Calculated properties

We ran PBE on tetragonal FeCoPdNi (space group P4mm) and found that its magnetic moment is 1.38 μB/atom. In experiments on FeCoPdNi (alloy, Fm-3m), the saturation moment per atom is 1.453 μB (50 K, isothermal magnetization). We ran r2SCAN on tetragonal Mn$_2$Sb (space group P4/nmm) ((110)-layered antiferromagnetic order) and found that its magnetic moment is 0.41 μB/atom. Experiment gives Mn2Sb (P4/nmm) a saturation moment per atom of 0.553 μB (polycrystal, SQUID magnetometry). When orthorhombic Ti$_2$NbVS$_8$ (space group Pmmm) ([010], [100] shear strain component = +4.5%) is calculated with SCAN, the magnetic moment is 0.13 μB/atom. When an atomically thin sheet of VSSe is calculated with HSE06 (remark: doubtful: the run may have ended in a false, metastable or unconverged electronic or spin state), the magnetic moment is 0.36 μB/atom. We ran PBEsol on tetragonal Cu$_2$MnSnS$_4$ (space group I$\bar{4}$2m) (keeping the Cu$_2$MnSnSe$_4$ lattice) and found that its magnetic moment is 0.62 μB/atom. When unstrained Cu2MnSnS4 (I-42m) is measured, the saturation moment per atom is 0.5875 μB (in a saturating field, 1.4 K, vibrating-sample magnetometry). When ZrMoMnOs (space group I-4m2) is calculated with LDA, the magnetic moment is 0.00 μB/atom. When tetragonal Sr$_3$Hf$_2$RuO$_9$ (space group P4/mmm) (keeping the Sr$_3$Ti$_2$RuO$_9$ lattice) is calculated with PBEsol, the magnetic moment is 0.01 μB/atom. When monoclinic CaCr$_2$SiO$_6$ (space group C2) is calculated with r2SCAN, the magnetic moment is 0.60 μB/atom. When CoAl (space group R-3m) (spins alternating (10-11) planes) is calculated with LDA, the magnetic moment is 0.00 μB/atom. When orthorhombic RbCoHfF$_7$ (space group Cmcm) is calculated with r2SCAN, the magnetic moment is 0.30 μB/atom. We ran HSE03 on alpha-FeSO$_4$ (+2.4% [100] uniaxial strain, lateral dimensions fixed) and found that its magnetic moment is 0.67 μB/atom. We ran PBE+U on monoclinic Pb$_3$CoRhO$_6$ (space group C2/c) and found that its magnetic moment is 0.22 μB/atom.